Simulation summary

Within DFT-PBEsol, ilmenite-type ZnTiO3 in R-3 (-1.2% biaxial strain in the (0001) plane) is found to have a static k value of 24. Measurements on unstrained ZnTiO3 (R-3) find a static permittivity of 21 (ceramic, at microwave frequency).

wurtz-kesterite Ag₂ZnSiS₄ ((010) plane strained biaxially by -1.5%) was studied in DFT-PBEsol, where its static k value equals 9.

Within DFT-PBEsol, Au1 Br1 Rb2 in R-3m, no. 166 (at the lattice parameters of Rb₂AuCl) is found to have a static k value of 5.

Within DFT-PBEsol, MgZn2Se3 in Imm2 is found to have a static k value of 9.

Cl6 Cs1 Fr1 Ti1 in F-43m, no. 216 was studied in DFT-PBEsol, where its static k value equals 7.

P3 Sb1 in R3, no. 146 was studied in DFT-PBEsol (remark: doubtful), where its static k value equals 34.

Zn2Si2P2SbAs in C2 was studied in DFT-PBEsol (remark: doubtful), where its static k value equals 15.

Ca2 O6 Sr1 Te1 in R-3, no. 148 was studied in r²SCAN+D4, where its static k value equals 11.

Within GAM, ordered CdSe₀.₅S₀.₅ in Cmmm, no. 65 (remark: doubtful) is found to have a static k value of 11.

Within r²SCAN+D3(BJ), MgLu2SiO6 in R-3 is found to have a static k value of 27.

As2 Ca1 Mg3 N6 in P1, no. 1 was studied in DFT-PBEsol, where its static k value equals 10.

H1 I1 Rb2 Se1 in P2₁/m, no. 11 was studied in DFT-PBEsol, where its static k value equals 6.

beta-Y2Si2O7 in C2/m (-1% biaxial strain in the (001) plane) was studied in DFT-PBEsol, where its static k value equals 9.

Within DFT-r2SCAN, C3 In1 Lu1 N6 in R3, no. 146 is found to have a static k value of 9.

Within DFT-PBEsol, Cu3 Se3 Te1 V1 in R3m, no. 160 (remark: doubtful) is found to have a static k value of 10.

Within DFT (LDA), Rb2SiH6 in Fm-3m is found to have a static k value of 6.

LuTaN2O in Pmc21 was studied in DFT-PBEsol, where its static k value equals 37.

Within DFT-PBEsol, scheelite-type barium tungstate in I4₁/a, no. 88 (under biaxial strain of +3% in the (001) plane, other dimensions fixed) is found to have a static k value of 11. As measured, unstrained BaWO4 (I41/a) has a static permittivity of 8.2 (ceramic, microwave frequency, sintered).

Within DFT-r2SCAN, ordered CaSe₀.₂₅Te₀.₇₅ in Cmmm, no. 65 (+1.5% uniaxial deformation along [010]) is found to have a static k value of 12.

Within DFT-r2SCAN, Al1 Cu1 I4 in I-4, no. 82 is found to have a static k value of 5.

Ag1 As1 Li2 S4 in I-42m, no. 121 (under biaxial strain of +4.5% in the (100) plane, other dimensions fixed) was studied in DFT-r2SCAN, where its static k value equals 8.

Within DFT-PBEsol, H4 La4 S2 Se1 Te1 in C2/m, no. 12 ((001) plane strained biaxially by +2.4%) is found to have a static k value of 16.

Within DFT-r2SCAN, Ba2 Bi1 O6 Ta1 in C2/m, no. 12 is found to have a static k value of 106.

Within DFT-r2SCAN, LiNaAl2S4 in I-4 is found to have a static k value of 7.

Within DFT-PBEsol, TiSi4C5 in R3m is found to have a static k value of 14.

Within DFT-PBEsol, Bi1 Br3 Cl3 Li2 Rb1 in P1, no. 1 ((100) plane strained biaxially by -1%) is found to have a static k value of 9.

Within DFT-PBEsol, Ac1 Cs2 La1 S3 Te1 in Pm, no. 6 (at the lattice parameters of Cs₂AcLaSeS₃) is found to have a static k value of 13.

In2Al3As3P2 in R3m (-1% biaxial strain in the (0001) plane) was studied in DFT-r2SCAN, where its static k value equals 11.

Within DFT-PBEsol, Cd1 O4 Sc2 in R3m, no. 160 is found to have a static k value of 20.

Al1 B1 O4 Zn1 in I-4, no. 82 ((001) plane strained biaxially by +0.8%) was studied in r²SCAN+D4, where its static k value equals 7.

Within DFT-r2SCAN, 9R-barium metasilicate (-1.5% uniaxial deformation along [1-100]) is found to have a static k value of 22. As measured, unstrained BaSiO3 (P212121) has a static permittivity of 11.1 (polycrystal, 92.4% dense, Hakki-Coleman resonator).

Within r²SCAN+D4, Sr2Bi2O7 in Imma (remark: doubtful) is found to have a static k value of 18.